Simulation summary

ordered CuIn0.25Ga0.25Al0.5S2 in Amm2, orthorhombic by DFT-PBEsol -> calculated band gap 0.65 eV
Mn-Fe-Pt-Co compound MnFePtCo in Imm2, orthorhombic by HSE12s (remark: doubtful: it relaxed to a cell whose proportions differ from the given one's by over 8%) -> calculated band gap 0.00 eV
Ti-Cu-Al compound TiCu2Al in P63/mmc, hexagonal, (0001)-plane biaxial strain: +1.5% by HSEsol -> calculated band gap 0.00 eV
SrSnO3 in Imma by DFT-HSE06 -> calculated band gap 3.49 eV; vs measured: SrSnO3 (Pnma): band gap = 3.93 eV
tantalum tungsten molybdenum nitride (TaWMoN3) in R3, rhombohedral, +1.5% strain applied along the [0001] axis by DFT-PBEsol -> calculated band gap 0.00 eV
sodium palladium bromide (Na2PdBr6) in R-3, rhombohedral by HSE12 -> calculated band gap 1.88 eV
Rh-Co-In-Al compound RhCoInAl in F-43m, cubic by PBEsol+DMFT -> calculated band gap 0.00 eV
Ge3Si2C in P3m1, +3% uniaxial strain along [0001] by rSCAN -> calculated band gap 0.00 eV
gold nickel arsenide (Au5NiAs) in P4/mmm, tetragonal by HISS (remark: doubtful: it relaxed to a cell whose proportions differ from the given one's by over 8%) -> calculated band gap 0.00 eV
NbZr2Se3Te2S in Cm, monoclinic by HSE06+D3(BJ) -> calculated band gap 0.00 eV
4H-Ge, +3% shear, axes [11-20] and [1-100] by r2SCANh -> calculated band gap 0.55 eV
C12H8N2Se4 in P-1, triclinic by DFT (LDA) -> calculated band gap 0.46 eV
Fe2Sb3 in R-3c by PBEsol+DMFT -> calculated band gap 0.00 eV
ordered MgHf0.5Zr0.5Sb2 in P2/m, monoclinic by DFT-PBEsol -> calculated band gap 0.00 eV
strontium zirconium antimonide (SrZrSb2) in R-3m, rhombohedral by DFT-HSE06 -> calculated band gap 0.00 eV
Au-In compound Au5In in R32, rhombohedral by DFT-HSE06 -> calculated band gap 0.00 eV
calcium scandium ruthenium oxide (Ca2ScRuO6) in C2/m, monoclinic, at the lattice parameters of Sr2ScRuO6 by DFT-HSE06 -> calculated band gap 2.02 eV
hexagonal Pd2Si, (10-10)-plane biaxial strain: -2% by HISS -> calculated band gap 0.00 eV; vs measured: unstrained Pd2Si (P-62m): band gap = 0 eV (a metal, no gap)
Ga2Al2NP3 in P3m1, trigonal, -1.5% strain applied along the [0001] axis by DFT-PBEsol -> calculated band gap 0.20 eV
silver cadmium chloride (Ag2CdCl4) in C2/m, monoclinic by DFT-HSE06 -> calculated band gap 3.28 eV
titanium molybdenum selenide (TiMoSe4) in Cm, monoclinic by DFT-PBEsol -> calculated band gap 0.00 eV
antiperovskite Ca3SnO by DFT-HSE06 (remark: doubtful) -> calculated band gap 0.45 eV
V5Ge in Cmmm, +1.5% biaxial strain in the (100) plane by mBEEF -> calculated band gap 0.00 eV
β-Li3TaO4, [001] axis strained by +2%, remaining dimensions unchanged by DFT-HSE06 -> calculated band gap 6.23 eV; vs measured: unstrained Li3TaO4 (C2/c): smallest direct gap = 4.85 eV (diffuse reflectance)